Pr3Co9Pb3Si2 (space group P-62m); DFT-PBE; lattice parameter a 9.666 angstrom; c lattice constant 3.495 angstrom
CrN₂Ti (space group P-3m1, no. 164), (0001) plane strained biaxially by +0.5%; DFT-PBEsol; lattice parameter a 2.970 angstrom; c lattice constant 14.05 angstrom; density 5.937 g cm⁻³; mean nearest-neighbour (NN) spacing 2.063 angstrom; minimum first-shell distance around Ti 2.086 angstrom; distance from titanium to the furthest atom in its first coordination sphere 2.107 angstrom
Ba₂NbO₆Zr (space group P4/mmm, no. 123); DFT-PBE; lattice parameter a 4.181 angstrom; c lattice constant 8.379 angstrom; density 6.290 g cm⁻³; mean nearest-neighbour (NN) spacing 2.247 angstrom; minimum first-shell distance around O 2.044 angstrom; distance from oxygen to the furthest atom in its first coordination sphere 2.146 angstrom
CuAu-I ordered As₂GaIn (space group P-4m2, no. 115), (001) plane strained biaxially by -1%; DFT-PBEsol; lattice parameter a 4.107 angstrom; c lattice constant 5.962 angstrom; density 5.522 g cm⁻³; mean nearest-neighbour (NN) spacing 2.504 angstrom; minimum first-shell distance around As 2.470 angstrom; distance from arsenic to the furthest atom in its first coordination sphere 2.608 angstrom
IrNb₃ (space group Pm-3n, no. 223); DFT-PBEsol; lattice parameter a 5.107 angstrom; density 11.74 g cm⁻³; mean nearest-neighbour (NN) spacing 2.629 angstrom; vs experimental value: a = 5.135 Å (experimental value quoted from ICSD 640833), density 11.52 g/cm³
Dy₄Ni₆RhSn₆ (space group Im-3m, no. 229); DFT-PBE; lattice parameter a 8.631 angstrom
BaPb₂Se₇Zr (space group Imma, no. 74); DFT-PBEsol; lattice parameter a 8.688 angstrom; length of lattice vector b 9.574 angstrom; c lattice constant 15.96 angstrom; density 5.982 g cm⁻³; mean nearest-neighbour (NN) spacing 2.815 angstrom; minimum first-shell distance around Se 2.703 angstrom
As₂EuNi₂ (space group I4/mmm, no. 139), (001) plane strained biaxially by -1.6%; DFT-PBE; lattice parameter a 4.043 angstrom; c lattice constant 10.33 angstrom; density 8.242 g cm⁻³; mean nearest-neighbour (NN) spacing 2.523 angstrom; minimum first-shell distance around As 2.363 angstrom; distance from arsenic to the furthest atom in its first coordination sphere 2.363 angstrom; vs experimental value: unstrained As2EuNi2 (tetragonal ThCr2Si2-type, I4/mmm): a = 4.114, c = 10.091 Å (single crystal, 300 K, diffraction)
La8Rh2Co3 (space group Pm-3m); DFT-PBE; lattice parameter a 7.043 angstrom
YCoSn4 (space group Cmmm); DFT-PBE; lattice parameter a 4.386 angstrom; length of lattice vector b 29.02 angstrom; c lattice constant 4.407 angstrom
MoO₉Se₂ (space group Cmmm, no. 65), under 9 GPa pressure; DFT-PBEsol; lattice parameter a 6.735 angstrom; length of lattice vector b 12.12 angstrom; c lattice constant 3.621 angstrom; density 4.469 g cm⁻³; mean nearest-neighbour (NN) spacing 1.782 angstrom; minimum first-shell distance around Se 1.755 angstrom
alumotantite (AlO₄Ta); DFT-PBEsol; lattice parameter a 4.474 angstrom; length of lattice vector b 11.30 angstrom; c lattice constant 4.767 angstrom; density 7.495 g cm⁻³; mean nearest-neighbour (NN) spacing 1.891 angstrom; minimum first-shell distance around Al 1.878 angstrom; vs experimental value: a = 4.473, b = 11.308, c = 4.775 Å (diffraction, on the paper's own axes), density 7.47 g/cm³ (alumotantite)
LiI (space group Fm-3m); DFT-PBEsol; lattice parameter a 5.902 angstrom; density 4.323 g cm⁻³; mean nearest-neighbour (NN) spacing 2.951 angstrom; minimum first-shell distance around Li 2.951 angstrom; distance from lithium to the furthest atom in its first coordination sphere 2.951 angstrom; vs experimental value: a = 6.023 Å (NaCl structure, 298 K), density 4.08 g/cm³ (cubic)
F₁₁LiMn₂Sr (space group I4/mcm, no. 140); PBE+U; lattice parameter a 8.930 angstrom; c lattice constant 10.38 angstrom
AlAs₂In₃P₂ (space group Cm, no. 8), (001) plane strained biaxially by +2%; DFT-PBEsol; lattice parameter a 14.02 angstrom; length of lattice vector b 4.247 angstrom; c lattice constant 7.094 angstrom; density 4.674 g cm⁻³; mean nearest-neighbour (NN) spacing 2.502 angstrom; minimum first-shell distance around In 2.547 angstrom
CF₅Y₃ (space group P-62m, no. 189), under 2 GPa pressure; DFT-r2SCAN; lattice parameter a 6.487 angstrom; c lattice constant 3.467 angstrom; density 4.913 g cm⁻³; mean nearest-neighbour (NN) spacing 2.272 angstrom; minimum first-shell distance around Y 2.213 angstrom; distance from yttrium to the furthest atom in its first coordination sphere 2.284 angstrom
Cd₂MgSe₃ (space group P2₁, no. 4), under uniaxial strain of +1% in the [010] direction; DFT-r2SCAN; lattice parameter a 4.283 angstrom; length of lattice vector b 6.978 angstrom; c lattice constant 11.47 angstrom; density 4.795 g cm⁻³; mean nearest-neighbour (NN) spacing 2.605 angstrom; minimum first-shell distance around Cd 2.654 angstrom
B₆N₅P (space group Cm, no. 8), (001) plane strained biaxially by +1.2%; DFT-PBE; lattice parameter a 10.14 angstrom; length of lattice vector b 2.697 angstrom; c lattice constant 6.416 angstrom; density 3.271 g cm⁻³; mean nearest-neighbour (NN) spacing 1.611 angstrom; minimum first-shell distance around P 1.805 angstrom
GeNi₄Si (space group Pmn2₁, no. 31), under uniaxial strain of +1% in the [010] direction; DFT-PBEsol; lattice parameter a 3.730 angstrom; length of lattice vector b 5.046 angstrom; c lattice constant 7.073 angstrom; density 8.371 g cm⁻³; mean nearest-neighbour (NN) spacing 2.324 angstrom; minimum first-shell distance around Ge 2.321 angstrom
N₂PbSi (space group R3m, no. 160); PBE+D3(BJ); lattice parameter a 3.125 angstrom; c lattice constant 21.33 angstrom; density 7.271 g cm⁻³; mean nearest-neighbour (NN) spacing 1.885 angstrom
TiNbSi2 (space group Immm), -0.5% biaxial strain in the (001) plane; DFT-PBEsol; lattice parameter a 3.519 angstrom; length of lattice vector b 4.452 angstrom; c lattice constant 7.544 angstrom; density 5.534 g cm⁻³; mean nearest-neighbour (NN) spacing 2.568 angstrom; minimum first-shell distance around Si 2.556 angstrom
Si₂TiW (space group Pmm2, no. 25), (001) plane strained biaxially by +1%; DFT-r2SCAN; lattice parameter a 3.097 angstrom; length of lattice vector b 4.052 angstrom; c lattice constant 4.682 angstrom; density 8.137 g cm⁻³; mean nearest-neighbour (NN) spacing 2.617 angstrom; minimum first-shell distance around Ti 2.637 angstrom
Pb2ZrSnO6 (space group I4mm), +0.5% biaxial strain in the (001) plane; DFT-PBE; lattice parameter a 5.918 angstrom; c lattice constant 8.368 angstrom; density 8.164 g cm⁻³; mean nearest-neighbour (NN) spacing 2.167 angstrom; minimum first-shell distance around Pb 2.607 angstrom; distance from lead to the furthest atom in its first coordination sphere 2.608 angstrom
Ge₂In₄TbV₆ (space group P6/mmm, no. 191); DFT-PBE; lattice parameter a 5.373 angstrom; c lattice constant 9.266 angstrom